VO(AsO4) (P21/c): calculated and measured properties

Volume. Experiment gives 11.92 Å³/atom (298 K, diffraction). Calculations give 13.88 Å³/atom with PBE+U, 11.73 Å³/atom with r2SCAN+rVV10 and 12.16 Å³/atom with r²SCAN.